compound, symmetry, case, functional, remark, result, experimental value
orthorhombic PtSi₂Y, Cmcm, -, PET-OMAD-S (machine-learned potential), -, formation enthalpy -1.05 eV per atom, -
orthorhombic GaTa₃, Cmcm, -, r2SCAN, -, formation enthalpy -0.18 eV per atom, -
GdLuO3, P-3m1, 2 + 2 superlattice, MACE-MPA-0 (machine-learned potential), -, V/N 13.5 Å³ per atom, -
hexagonal PbSnTe₂, P-6m2, superlattice with a 2 + 2 repeat, HSE06, -, calculated energy gap 0.00 eV, -
orthorhombic CuHf₄Pd, Cmmm, -, LDA, -, calculated energy gap 0.00 eV, -
MnS2, P-3m1, -, rev-vdW-DF2, -, formation enthalpy -0.69 eV per atom, MnS2 (Pa-3): formation enthalpy -223.9 kJ/mol (298 K)
cubic Co₂FeZn, Fm-3m, -, HSE06, -, total magnetic moment per atom 1.55 μB/atom, -
cubic CMgZn, F-43m, superlattice with a 1 + 1 repeat, PBEsol, -, hole eff. mass (directional harmonic avg.) 0.195 m_0; VRH shear modulus G 80.22 GPa; polycrystalline Young's modulus (Hill) 196.9 GPa; maximum phonon frequency at Γ (simulation cell) 427.0 cm-1; VRH Poisson's ratio 0.227; aggregate compressional wave velocity VP 6.960 km/s, -
orthorhombic Mg₃S₂Te₂Zn, Pmm2, -, HSE06, -, calculated energy gap 2.27 eV, -
BaPbTi2O6, P4mm, 2 + 2 superlattice, DD-PBE0, -, calculated energy gap 2.85 eV, -
orthorhombic B₄MoNbReV, Amm2, superlattice with a 2 + 2 repeat, PET-OMAD-S (machine-learned potential), -, formation enthalpy -0.64 eV per atom, -
orthorhombic CoNiSi₂, Pmm2, superlattice with a 1 + 1 repeat, PBEsol, -, V/N 11.1 Å³ per atom, -
orthorhombic ZrGeO₄ (zirconium germanate), Cmmm, -, HSE06, -, density 5.706 g/cm^3; ⟨dNN⟩ 1.933 Å; cell length a 6.505 Å; b-axis length 6.665 Å; c 3.059 Å; mean bond length at the Zr site for 6-fold coordination 2.077 Å, -
monoclinic Ga₂Ir, C2/m, -, PET-OMAD-S (machine-learned potential), -, V/N 15.2 Å³ per atom, Ga2Ir (Cmcm): volume 15.32 Å³/atom (diffraction)
FI₂La, -, "2D sheet, 2L, θ = 180°, I atop F", rev-vdW-DF2, -, calculated energy gap 2.58 eV, -
tetragonal Ba₂MoO₈W, I-4, superlattice with a 1 + 1 repeat, HSE06, -, calculated energy gap 5.61 eV, -
IrGeP, Pmn21, -, PBEsol, -, VRH shear modulus G 116.1 GPa; polycrystalline Young's modulus (Hill) 288.6 GPa; VRH Poisson's ratio 0.243; aggregate compressional wave velocity VP 5.729 km/s; transverse sound velocity vt of the polycrystalline aggregate 3.337 km/s; Debye temperature derived from elastic moduli 440.1 K, -
tetragonal AlCu₂FeS₄, I-4, -, N12-SX, -, total magnetic moment per atom 0.62 μB/atom, -
orthorhombic Cd₄HgMgSe₄Te₂, Pmm2, superlattice with a 1 + 1 repeat, PET-MAD-S 1.6 (machine-learned potential), -, B0 43 GPa, -
tetragonal CoNbTa, P4/mbm, superlattice with a 1 + 1 repeat, optPBE-vdW, -, density of states within about 0.4 eV of the Fermi energy 0.963 states/eV per atom, -
TaTiW2, Pmmm, 3 + 3 superlattice, PET-MAD-S 1.6 (machine-learned potential), -, VRH shear modulus G 37.94 GPa; polycrystalline Young's modulus (Hill) 106.8 GPa; VRH Poisson's ratio 0.408; aggregate compressional wave velocity VP 4.021 km/s; transverse sound velocity vt of the polycrystalline aggregate 1.588 km/s; Debye temperature derived from elastic moduli 210.6 K, -
ErVS4, I41/amd, -, r2SCAN, -, formation enthalpy -1.35 eV per atom, -
Sb3Te2, R-3m, -, r2SCAN, -, V/N 32.3 Å³ per atom, -
cubic AlBe₄Co, F-43m, -, LMBJ, doubtful: the gap is so narrow that the bands may be inverted, hole eff. mass (directional harmonic avg.) 0.318 m_0, -
tetragonal Ni₂B (dinickel boride), I4/mcm, -, HSE12s, -, density of states within about 0.4 eV of the Fermi energy 0.354 states/eV per atom, -
ZrNbC, P-3m1, 4 + 4 superlattice, LDA, -, density of states within about 0.4 eV of the Fermi energy 0.764 states/eV per atom, -
hexagonal MoN₂Nb, P6₃/mmc, -, PBEsol, -, density of states within about 0.4 eV of the Fermi energy 0.286 states/eV per atom, -
monoclinic CrLi₂Se₄Ti, P2/m, -, MACE-MPA-0 (machine-learned potential), -, B0 48 GPa, -
rhombohedral CdS₆Zn₅, R3, -, PET-OMAD-S (machine-learned potential), -, V/N 20.1 Å³ per atom, -
orthorhombic CdSeTe₂Zn₂, C222, -, PBEsol, -, B0 56 GPa, -
Hf2Sn2S2Se5Te, P3m1, 2 + 2 superlattice, rev-vdW-DF2, -, density of states within about 0.4 eV of the Fermi energy 0.150 states/eV per atom, -
hexagonal CoMnSi, P6₃/mmc, -, r2SCAN, -, density of states within about 0.4 eV of the Fermi energy 0.537 states/eV per atom; degree of spin polarisation around EF -16.41 %; largest local spin magnetic moment μ_spin 3.405 μB, "CoMnSi (TiNiSi type, Pnma): ordered moment 3 μB (for Mn, approximate)"